AlB2-type NbB2 in P6/mmm by r2SCAN meta-GGA => product of resistivity and electron mean free path along the c direction 5.865 10⁻¹⁶ Ω m²
Co3 Ga4 Mn1 in P4/mmm, #123 by PBEsol+DMFT => largest persistent d-electron local moment in the paramagnet 2.757 μ_B, largest instantaneous d-shell moment m$_{inst}$ 3.119 μ_B
Ag4 Ca1 Cd1 in F-43m, #216 by r2SCAN-L => E$_f$ -0.18 eV atom⁻¹
1T-hafnium disulphide in P-3m1, #164 by rVV10 => lowest ω$_{opt}$(Γ) (< 0 if imaginary) 136.4 1/cm, lattice thermal conductivity at 300 K, averaged over x, y and z 10.36 W m⁻¹ K⁻¹, in-plane (⊥ c) lattice thermal conductivity at 300 K 13.98 W m⁻¹ K⁻¹, lattice thermal conductivity in the c direction at 300 K 3.120 W m⁻¹ K⁻¹, average lattice thermal conductivity of the isotopically pure crystal at 300 K 10.42 W m⁻¹ K⁻¹
Cs2 F6 Pb1 in P-3m1, #164 by vdW-DF-C09 => E$_f$ -2.74 eV atom⁻¹
tetragonal silicon(IV) sulfide in I-42d, #122 by GLLB-SC => calculated energy gap 5.35 eV
MoBr3 in C2/m by vdW-DF-cx => maximum site-projected spin moment 2.367 μ_B
Ba4 Se3 Te1 in I4/mmm, #139, uniaxially strained by -0.5% along [110] by HSE06 hybrid DFT => calculated E$_g$^dir 2.632 eV
Pb4Se2STe in Cm, -1% uniaxial strain along [001] by DFT (PBEsol) => strain energy per atom 0.473 meV per atom, σ$_{uniaxial}$ (tensile > 0) -0.518 GPa
monoclinic gallium(II) telluride by r2SCAN+D3(BJ) (remark: without LO-TO splitting) => ω$_{max}$(Γ) 286 1/cm [observed: highest zone-centre phonon 283 cm⁻¹ (monoclinic layered, single crystal, 300 K, micro-Raman)]
Cu1 Mo2 O8 Y1 in P-1, #2 by DFT (PBEsol) => mean atomic volume 12.6 Å³ per atom [observed: Cu1 Mo2 O8 Y1 (Pbca): volume 14.91 Å³/atom (diffraction)]
Au3 Nb1 Te4 in P-43m, #215, under biaxial strain of -3% in the (110) plane by DFT (PBEsol) => strain energy per atom 10.38 meV per atom, mean in-plane normal stress in the tension-positive convention -1.930 GPa